First-principles data

Crystal & Symmetry & Method & Remark & Result & lab value \\
\hline
BiFeO$_4$ & Pnc2, No. 30 & r2SCAN+U & - & density 7.63 g/cm³; energy above competing phases 49 meV/atom & - \\
CdZnS$_2$(0001) & R32, No. 155 & r2SCAN+rVV10 & - & surface energy 0.3 J/m² & - \\
Lu$_7$Zr$_8$N$_{16}$ & R$\bar{3}$m, No. 166 & r2SCAN & - & volume 13 Å³ per atom & - \\
Li$_8$Zn$_4$GaGe$_2$VS$_{16}$ & P$\bar{4}$2m, No. 111 & r2SCAN+rVV10 & - & formation energy -1.1 eV per atom & - \\
TiAl5 & P4/nmm & r2SCAN & - & volume 16 Å³ per atom & - \\
ZnSe & Pnnm, No. 58 & r2SCAN+rVV10 & - & formation energy -0.8 eV per atom & ZnSe (F-43m): formation enthalpy = -163 kJ/mol (298 K) \\
La$_2$Th & P$\bar{3}$m1, No. 164 & r2SCAN+rVV10 & - & net magnetic moment 0.0 μB per atom & - \\
LiMgCr3VO8 & R3m & r2SCAN+U & - & largest atomic moment 2.40 μB; magnetisation 0.00 T; lead of parallel spins over the best other order -16 meV per magnetic atom & - \\
MgTiNi$_2$Sb$_2$ & I$\bar{4}$2d, No. 122 & HSE06 & - & computed least direct gap 0.53 eV; density 6.87 g/cm³; energy above competing phases -90 meV/atom & MgTiNi2Sb2 (alloy, F-43m): band gap = 0.22 eV (thermal activation of electrical conductivity) \\
Mn$_2$Al & I4/mmm, No. 139 & r2SCAN & - & density 5.61 g/cm³; energy above competing phases 38 meV/atom; cohesive energy 3.54 eV/atom; states at Fermi level 0.77 per eV per atom & - \\
Sn$_2$GeS$_6$ & P$\bar{3}$1m, No. 162 & HSE06 & - & computed least direct gap 2.31 eV & - \\
Ti$_2$PdBi & I4/mmm, No. 139 & r2SCAN & the magnetic order is undecided & net magnetic moment 0.5 μB per atom & - \\